First-principles data

Formula  Space group  Case  Method  Remark  Result  experimental value
ZnSiO3 ilmenite  -  -  DFT (PBEsol)  -  average volume per atom 9.0 Å^3/atom  ZnSiO3 (C2/c): volume 11.05 Å³/atom (diffraction)
Sr2Ru4Ge2AsP  Amm2  -  r2SCAN meta-GGA  -  length of lattice vector a 5.961 Å; cell parameter along the b axis 5.958 Å; c-axis lattice parameter 10.62 Å; theoretical density 7.311 g/cm³; average nearest-neighbor distance 2.540 Å; average distance between Sr and its 22 nearest neighbours 3.560 Å  -
CdI2-type VI2  -  uniaxially strained by +3% along [1-100]  GAM  -  magnetic moment per atom 1.00 μB per atom  -
NaCa2TaO5  Immm, orthorhombic  -  DFT (PBEsol)  -  average volume per atom 13.9 Å^3/atom  -
SrCu2P  I-4m2, tetragonal  -  optB88-vdW  -  mean density of states in a window of roughly ±0.2 eV centred on E_F 0.506 states/eV per atom; avg. Fermi velocity v_F 3.742 10⁵ m/s  -
In3GaSe2S2  R3m, rhombohedral  -  DD-RSH-CAM+SOC  -  theoretical minimum vertical band gap 1.756 eV  -
ZrPdIn  P6_3/mmc, hexagonal  -  HSE06 hybrid DFT  -  Debye temperature (elastic) 265.1 K  -
Sc2GaN3  Pmmn  -  PET-OMAD-S (machine-learned potential)  -  average volume per atom 10.6 Å^3/atom  -
Au3In  Pm-3m, cubic  -  HSE06 hybrid DFT  -  average volume per atom 18.4 Å^3/atom  Au3In (Pmmn): volume 17.98 Å³/atom (diffraction)
In4AlSb5  R3m  -  r2SCAN meta-GGA  without LO-TO splitting  top zone-centre optical mode 311 1/cm  -
Cs2FeCdC6N6  Fm-3m, cubic  P = 2 GPa  DFT (PBEsol)  -  frequency of the lowest Γ-point optical mode (negative values denote imaginary frequencies) -90.85 1/cm  -
SrNi2As2  I4/mmm, tetragonal  (100) plane strained biaxially by -1.5%  HSE06 hybrid DFT  -  frequency of the lowest Γ-point optical mode (negative values denote imaginary frequencies) 32.60 1/cm  -
Ti2NbCu  Fm-3m, cubic  -  HSE06 hybrid DFT  -  ΔE_f 0.13 eV atom⁻¹  -
TiAg2Al3  Pm, monoclinic  -  r2SCAN meta-GGA  -  d_avg (Ag site to first-shell neighbours) 2.808 Å  -
VCoGe  F-43m  -  RPA@r2SCAN  -  ΔE_f -0.36 eV atom⁻¹  -
Cd2N2Se3S3  P1, triclinic  -  r2SCAN+D3(BJ)  -  average volume per atom 19.6 Å^3/atom  -